Task: estimate the r2SCAN+D3(BJ) result for C₄H₁₂Br₄CuN₂ in C2/c (P = 9 GPa) (remark: without LO-TO splitting).
Answer: highest zone-center phonon 3263 cm⁻¹

Task: estimate the r²SCAN result for Cu7PtAu in Imm2 (+0.8% biaxial strain in the (100) plane).
Answer: longest distance from Au to its first shell of neighbours 2.700 Å and strain normal to the (100) plane -0.822 %

Experiment gives AgGaO2 (β, cristobalite structure, Pna21) a band gap of 2.18 eV.
Task: estimate the LDA result for α-AgGaO₂ in R3̄m.
Answer: computed smallest direct gap 1.797 eV

Task: estimate the LDA result for Ir₂Rh₄Al₃Ge₃ in Pmmm.
Answer: computed band gap 0.00 eV

Task: estimate the r²SCAN result for Zn₃GeS₂Se₂ in Cmmm.
Answer: density of states within about 0.2 eV of the Fermi level 0.097 states/eV per atom

Task: estimate the CAM-B3LYP result for CaFeBi₂O₆ in R3.
Answer: magnetic moment 0.20 μB per atom

Task: estimate the PBEsol result for CuGa₂PS₂ in I4̄m2 (+1.5% axial strain in the [001] direction).
Answer: electron effective mass 0.12 electron masses

Q: What does AM05 give for Ta₂Se₃ in P2₁/m?
A: The density of states within about 0.2 eV of the Fermi level is 0.432 states/eV per atom.

Q: What does r²SCAN give for Sr₂Ti₂Sb₂OF₂ in I4/mmm (remark: without LO-TO splitting)?
A: The highest zone-center phonon is 471 cm⁻¹.

Task: estimate the MACE-MPA-0 (machine-learned potential) result for Np₂Pt₂Tl in P4/mbm (remark: not the ground state).
Answer: lowest optical phonon at the zone centre (negative if imaginary) 42.91 cm⁻¹

Task: estimate the HSE06 result for L12 TiIr₃ in Pm3̄m (P = 4 GPa).
Answer: density of states within about 0.2 eV of the Fermi level 0.480 states/eV per atom and mean Fermi velocity 5.806 10⁵ m/s

Task: estimate the PET-MAD-S 1.6 (machine-learned potential) result for KLaBr₄ in P4/mmm.
Answer: bulk modulus 26 GPa

Q: What does PET-MAD-S 1.6 (machine-learned potential) give for Zr₂Au₄Ag₃ in C2/m?
A: The formation energy is -0.32 eV per atom.

Task: estimate the PBEsol result for YIn₃C₃ in P6₃/mmc.
Answer: electron effective mass 0.08 electron masses

Experiment gives unstrained PtMn (P4/mmm) a volume of 13.79 Å³/atom (diffraction).
Task: estimate the HISS result for CuAu-I-type PtMn (+2.25% axial strain in the [100] direction).
Answer: volume 15.5 Å³ per atom

Q: What does r2SCAN+D3(BJ) give for HfZr3Se6Te2 in P3m1 (at 1.5 GPa)?
A: The volume is 25.6 Å³ per atom.